{"formula": "ZnGaAlS4", "sg": "I-4", "case": "(100) face", "xc": "r2SCAN+rVV10", "surface energy [J/m2]": 0.8}
{"formula": "BaBe(AsO4)F", "sg": "Cc", "xc": "r2SCAN's bands and phonons, by Fröhlich's formula", "Fröhlich coupling α of the more strongly coupled carrier, with r2SCAN's phonons": 13.4}
{"formula": "Y2TeS", "sg": "R3m", "xc": "DFT (r2SCAN)", "energy of formation [eV/atom]": -1.9}
{"formula": "SrAg2In2", "sg": "Pnma", "case": "(012) face", "xc": "DFT (r2SCAN)", "work function [eV]": 3.4}
{"formula": "Zn4B6O13", "sg": "I-43m", "case": "(321) face", "xc": "DFT (r2SCAN)", "remark": "may be polar", "surface energy [J/m2]": 1.5}
{"formula": "TiV3C4", "sg": "Pm-3m", "case": "non-spin-polarized", "xc": "DFT (r2SCAN)", "energy of formation [eV/atom]": -0.6}
{"formula": "ScB12", "sg": "Fm-3m", "case": "(311) surface", "xc": "DFT (r2SCAN)", "surface energy [J/m2]": 2.9}
{"formula": "Ga16Ge7CS8", "sg": "I-4", "xc": "r2SCANh", "calculated band gap with spin-orbit coupling [eV]": 1.55, "density [g/cm³]": 4.65, "energy above competing phases [meV/atom]": 48}
{"formula": "Ta3GaC", "sg": "Cmcm", "xc": "DFT (PBEsol)", "calculated band gap [eV]": 0.0}
{"formula": "Cu3Ga2(SeO3)6", "sg": "P21/c", "xc": "DFT (r2SCAN)", "volume [Å³/atom]": 13, "expt.": "volume 13.08 Å³/atom (293 K, diffraction)"}
{"formula": "LaPt2Be2", "sg": "I4/mmm", "case": "non-spin-polarized", "xc": "DFT (r2SCAN)", "density [g/cm³]": 10.84, "cohesive energy [eV/atom]": 5.43, "states at Fermi level [per eV per atom]": 0.447}
{"formula": "MnPdO4", "sg": "P21/c", "xc": "DFT (r2SCAN)", "largest atomic moment [μB]": 2.42, "magnetisation [T]": 0.00, "lead of parallel spins over the best other order [meV per magnetic atom]": -18}
{"formula": "MgHf4N5", "sg": "I4/m", "xc": "DFT (r2SCAN)", "surface energy of the lowest termination of the easiest face at the N-rich limit [J/m²]": 1.64, "work function of the lowest termination of the easiest face at the N-rich limit [eV]": 2.10}
{"formula": "Ni6ZnSb", "sg": "P-6m2", "xc": "DFT (r2SCAN)", "energy of formation [eV/atom]": -0.1}
{"formula": "Li3BaGe2", "sg": "C2/m", "case": "(40-1) face", "xc": "DFT (r2SCAN)", "surface energy [J/m2]": 0.4}
{"formula": "ScTi4N5", "sg": "Immm", "case": "(010) surface", "xc": "RPBE", "remark": "on (010), O next to Sc, H to N and Sc", "barrier to splitting adsorbed H2O in RPBE [eV]": 0.27, "transition-state energy for splitting H2O in RPBE [eV]": -0.05}
{"formula": "columbite-type CdNb2O6", "xc": "DFT (r2SCAN)", "shear modulus [GPa]": 56, "Young's modulus [GPa]": 148}
{"formula": "FeCo2", "sg": "I4/mmm", "xc": "OFR2", "largest atomic moment [μB]": 2.77, "magnetisation [T]": 2.19, "size of the spin polarisation at Fermi level [%]": 56, "lead of parallel spins over the best other order [meV per magnetic atom]": 161}
{"formula": "TiMnIr2", "sg": "P4/mmm", "xc": "DFT (r2SCAN)", "energy of formation [eV/atom]": -0.8}
{"formula": "Rb2BaTa2O7", "sg": "I4/mmm", "xc": "DFT-LDA", "energy of formation [eV/atom]": -3.1}
{"formula": "Cr2VO6", "sg": "P4_2/mnm", "xc": "DFT (r2SCAN)", "bulk modulus [GPa]": 243}
{"formula": "BaSrZr2O6", "sg": "I4mm", "xc": "DFT (r2SCAN)", "net moment [μB/atom]": 0.0}
{"formula": "BaCu7Ga6", "sg": "Ibam", "xc": "DFT (r2SCAN)", "mean energy of a set of vacancies [eV]": 0.66}
{"formula": "Y4AgSe3", "sg": "Cmmm", "xc": "r2SCAN+rVV10", "volume [Å³/atom]": 24}